{"formula": "Sb2SeTe2", "case": "nanosheet", "xc": "r2SCAN+D3(BJ)", "calculated band-gap energy [eV]": 0.97}
{"formula": "HfNbSi8TiV", "sg": "No. 8", "case": "1/1 SL", "xc": "GGA-PBEsol", "electronic DOS in a window of about ±0.4 eV centered on the Fermi energy [states/eV per atom]": 0.455}
{"formula": "InNaSe2", "sg": "No. 122", "xc": "LDA", "remark": "doubtful: it includes the strain energy of another functional's geometry", "formation energy [eV atom⁻¹]": -0.80}
{"formula": "O3Sc2", "sg": "No. 164", "xc": "HSE", "calculated band-gap energy [eV]": 5.22, "observed": "O3Sc2 (cubic, Ia-3): band gap = 6.0 eV"}
{"formula": "TaNbN2", "sg": "Pmm2", "xc": "r²SCAN", "electronic DOS in a window of about ±0.4 eV centered on the Fermi energy [states/eV per atom]": 0.065}
{"formula": "ordered Zn0.5Hg0.5S", "sg": "No. 31", "xc": "PET-MAD-S 1.6 (machine-learned potential)", "formation energy [eV atom⁻¹]": -0.60}
{"formula": "ordered In0.5Ga0.5O", "case": "nanosheet, bilayer, 180° twist, O on top of O", "xc": "optB88-vdW", "bilayer binding energy [J/m^2]": 0.311}
{"formula": "NbMoSe2S2", "sg": "P-6m2", "case": "4 + 4 superlattice", "xc": "PBE+D3(BJ)", "mass per unit volume [g/cm³]": 5.925, "average nearest-neighbour interatomic distance [angstrom]": 2.485, "unit-cell edge length a [angstrom]": 3.285, "cell parameter along the c axis [angstrom]": 24.64, "mean bond length at the Se site for 3-fold coordination [angstrom]": 2.556, "mean bond length at the S site for 3-fold coordination [angstrom]": 2.438}
{"formula": "hexagonal O3Y2", "sg": "No. 164", "xc": "GGA-PBEsol", "cell volume per atom [Å3/atom]": 13.2, "observed": "O3Y2 (Ia-3): volume = 14.81 Å³/atom (diffraction)"}
{"formula": "N2OSiZr", "sg": "No. 9", "xc": "r²SCAN", "formation energy [eV atom⁻¹]": -2.04}
{"formula": "ordered AgGa0.5Al0.5Se2", "sg": "No. 82", "xc": "PBE+D3(BJ)", "remark": "doubtful: it includes the strain energy of another functional's geometry", "formation energy [eV atom⁻¹]": -0.47}
{"formula": "Fe2Ni4PdPt", "sg": "No. 6", "case": "2/2 SL", "xc": "EAM (force field)", "B_0 [GPa]": 164}
{"formula": "ordered NiSe0.5S0.5", "sg": "No. 160", "case": "2/2 SL", "xc": "PET-OMat-S (machine-learned potential)", "cell volume per atom [Å3/atom]": 14.9}
{"formula": "InGaSeS", "sg": "Pm", "case": "1 + 1 superlattice", "xc": "GGA-PBEsol", "mean bond length at the S site for 3-fold coordination [angstrom]": 2.477, "mean bond length at the Se site for 3-fold coordination [angstrom]": 2.582}
{"formula": "Hf2N6NbVZr2", "sg": "No. 156", "case": "1/1 SL", "xc": "PET-OMat-S (machine-learned potential)", "remark": "not the ground state", "c44 [GPa]": 168.3, "ν_H": 0.282, "longitudinal acoustic velocity (polycrystalline average) [km s⁻¹]": 6.608, "transverse elastic wave velocity in the polycrystal [km s⁻¹]": 3.642, "θ_D from the mean sound velocity [K]": 538.6}
{"formula": "AlInB2N4", "sg": "P3m1", "case": "1 + 1 superlattice", "xc": "GGA-PBEsol", "mass per unit volume [g/cm³]": 4.933, "average nearest-neighbour interatomic distance [angstrom]": 1.672, "unit-cell edge length a [angstrom]": 2.938, "cell parameter along the c axis [angstrom]": 9.885, "mean bond length at the Al site for 4-fold coordination [angstrom]": 1.851, "mean bond length at the In site for 4-fold coordination [angstrom]": 2.060}
{"formula": "ordered PbS0.25Se0.25Te0.5", "sg": "No. 6", "xc": "GGA-PBE", "unit-cell edge length a [angstrom]": 4.616, "cell parameter along the b axis [angstrom]": 4.491, "cell parameter along the c axis [angstrom]": 12.65, "mass per unit volume [g/cm³]": 7.569, "average nearest-neighbour interatomic distance [angstrom]": 3.021, "lattice angle β of the conventional cell [°]": 90.34}
{"formula": "CdClHO", "sg": "No. 186", "xc": "r²SCAN", "conduction-band effective mass [m_e]": 0.33}
{"formula": "GePbSiSn", "sg": "No. 6", "case": "1/1 SL", "xc": "TPSS", "remark": "doubtful: it includes the strain energy of another functional's geometry", "formation energy [eV atom⁻¹]": 0.29}
{"formula": "Te2W", "case": "nanosheet", "xc": "HSE06@PBE", "ionization potential (IP) [eV]": 4.71}
{"formula": "AlBGaP4Sc", "sg": "No. 6", "case": "1/1 SL", "xc": "RPBE", "formation energy [eV atom⁻¹]": -0.41}
{"formula": "CoNi2Pt", "sg": "No. 10", "xc": "EAM (force field)", "B_0 [GPa]": 201}
{"formula": "BiCuInPd", "sg": "No. 156", "xc": "r²SCAN", "electronic DOS in a window of about ±0.4 eV centered on the Fermi energy [states/eV per atom]": 0.365}
{"formula": "SSeTa", "sg": "No. 187", "xc": "PBE+D3(BJ)", "remark": "doubtful", "electronic DOS in a window of about ±0.4 eV centered on the Fermi energy [states/eV per atom]": 0.639}